Experimentally, unstrained TiO2 (P42/mnm) has a volume of 10.39 Å³/atom (diffraction). Within DFT-PBE, rutile TiO₂ (#136) (-0.75% isotropic strain within the (001) plane) is found to have an atomic volume of 10.5 Å³ per atom.
In₂TeSe (#160) was studied in DFT (LDA), where its atomic volume equals 31.0 Å³ per atom.
Within PET-OMat-S (machine-learned potential), HfTaNb₂N₄ (#25) (-1.5% isotropic strain within the (001) plane) is found to have an E_strain of 9.806 meV per atom and an average in-plane normal stress (+ tensile, − compressive) of -9.606 GPa.
Within r2SCAN+rVV10, W₃GeSi₅ (#8) (remark: doubtful: it includes the strain energy of another functional's geometry) is found to have a ΔEf of -0.25 eV/atom.
In the lab, Al0.5In0.5N (alloy, wurtzite, P63mc) shows an optical gap of 2.56 eV (film, sputtered on sapphire, degenerate n-type 10^20-10^21 cm-3, Burstein-Moss shifted). Within DFT-PBEsol, InAlN₂ (#156) (under 6 GPa) is found to have a theoretical Eg of 1.02 eV.
Within WC, Ag₂Cu₃InSn₂ (#6) (remark: doubtful: it includes the strain energy of another functional's geometry) is found to have a ΔEf of 0.07 eV/atom.
Within PET-OMAD-S+D3(BJ) (machine-learned potential), Cs3CuO (P63/mmc) (-0.5% uniaxial strain along [1-100]) is found to have an atomic volume of 32.8 Å³ per atom.
As measured, LiIrAl2 (Fm-3m) has a volume of 13.54 Å³/atom (diffraction). Within DFT-PBE, LiIrAl2 (Fm-3m) is found to have an atomic volume of 13.8 Å³ per atom.
Ti2Co12P7 (P-6) was studied in DFT-PBE, where its atomic volume equals 11.3 Å³ per atom.
CuI (#156) was studied in PBE+D3(BJ), where its total energy per atom referenced to the wurtzite (B4) structure equals -18.29 meV per atom.
Within DFT-PBE, Mn21C6As2 (Fm-3m) is found to have a ΔEf of -0.06 eV/atom.
Within PBE+D3(BJ), In₂Ga₂Se₃Te (#156) is found to have a bulk modulus K of 28 GPa.
Within MACE-MPA-0 (machine-learned potential), tetragonal SrRuO₃ (#140) (uniaxial strain ∥ [110]: -1.2%) is found to have an E_strain of 0.863 meV per atom and a stress along the uniaxial loading direction (positive for tension) of -1.867 GPa.
Na₅LiS₆ (#38) was studied in DFT (LDA), where its effective mass of electrons equals 0.35 m_0.
Within DFT-PBE, GaInO₃ (#8) is found to have an average In-site bond length (first coordination sphere) of 2.151 Å.
Within PBE+D3(BJ), Hf₂ZrNbS₈ (#164) is found to have a DOS within ~0.4 eV of EF of 0.218 states/eV per atom.
Within PET-OMat-S (machine-learned potential), In7AlAs3Sb5 (P3m1) is found to have a minimum optical phonon frequency ω_min at the Γ point (imaginary modes negative) of 18.25 cm⁻¹.
LuCuSn (#186) (-1.6% isotropic strain within the (101̄0) plane) was studied in DFT-PBEsol, where its DOS within ~0.2 eV of EF equals 0.163 states/eV per atom, its E_strain equals 6.002 meV per atom and its average in-plane normal stress (+ tensile, − compressive) equals -2.866 GPa.
A 2D sheet of SnO (+0.75% in-plane uniaxial strain perpendicular to the shortest lattice vector) was studied in DFT-PBE, where its average nearest-neighbour interatomic distance equals 2.253 Å, its thickness d from the bottommost to the topmost atom equals 2.359 Å, its shortest O nearest-neighbour distance equals 2.253 Å, its longest center-to-vertex distance in the O coordination polyhedron equals 2.262 Å and its in-plane strain perpendicular to the loading direction equals -0.770 %.
Fe₃CoPd₂ (#156) was studied in MS2, where its total magnetic moment per atom equals 1.83 μB/atom.
Within PET-OMAD-S (machine-learned potential), MoGeC₂ (#156) is found to have a minimum optical phonon frequency ω_min at the Γ point (imaginary modes negative) of 51.18 cm⁻¹.
As measured, unstrained MnS (F-43m) has a volume of 21.95 Å³/atom (diffraction). Within DFT-PBEsol, MnS (#36) (uniaxial strain ∥ [100]: +1.5%) is found to have an atomic volume of 19.5 Å³ per atom.
Within DFT-PBE, Zr₃HfO₈ (#38) is found to have a lattice parameter a of 3.615 Å, a lattice constant b of 7.226 Å, a unit-cell parameter c of 10.54 Å, a volumetric mass density of 7.001 g/cm^3, an average nearest-neighbour interatomic distance of 2.074 Å and a shortest Zr nearest-neighbour distance of 2.077 Å.
Measurements on unstrained Ag (Fm-3m) find a volume of 17.06 Å³/atom (diffraction). Ag (#166) (uniaxial strain ∥ [11̄00]: +3%) was studied in SCC-DFTB (tight binding), where its atomic volume equals 19.4 Å³ per atom.
LiPb (#227) was studied in DFT-r2SCAN, where its DOS within ~0.2 eV of EF equals 0.380 states/eV per atom.
Within DFT-PBE, Cd3In (Pm-3m) is found to have a C44 of 1.81 GPa, an isotropic Poisson ratio (VRH) of 0.444, a longitudinal sound velocity vl (polycrystalline) of 2.351 km s⁻¹, a vt (polycrystal) of 0.745 km s⁻¹ and a θD from the mean sound velocity of 87.64 K.
Within SevenNet-0 (machine-learned potential), rock-salt NaBr (Fm-3m) (+1% uniaxial strain along [001]) is found to have a minimum optical phonon frequency ω_min at the Γ point (imaginary modes negative) of 108.2 cm⁻¹.
NiAg (Cmmm) was studied in DFT-PBEsol, where its avg. Fermi velocity vF equals 3.147 10⁵ m/s and its largest atomic spin magnetic moment equals 0.245 μB.
Within DFT-PBE, ReFeAs (#189) (under 2.5 GPa) is found to have a theoretical Eg of 0.00 eV.
In the lab, Rb2MoO4 (C2/m) shows a volume of 20.24 Å³/atom (diffraction). Within DFT-PBE, Rb₂MoO₄ (#12) is found to have an atomic volume of 21.7 Å³ per atom.
In the lab, BeSe (F-43m) shows a = 5.139 Å (sphalerite, 298 K) and a density of 4.315 g/cm³ (sphalerite). Within DFT-PBEsol, zinc-blende BeSe is found to have a lattice parameter a of 5.135 Å, a volumetric mass density of 4.317 g/cm^3, an average nearest-neighbour interatomic distance of 2.223 Å, a shortest Be nearest-neighbour distance of 2.223 Å and a longest center-to-vertex distance in the Be coordination polyhedron of 2.223 Å.
HfMo₃N₄ (#164) (shear strain of +2.25% between the [11̄00] and [0001] directions) was studied in DFT-PBEsol, where its DOS within ~0.2 eV of EF equals 0.363 states/eV per atom, its E_strain equals 4.362 meV per atom and its τ_shear equals 6.098 GPa.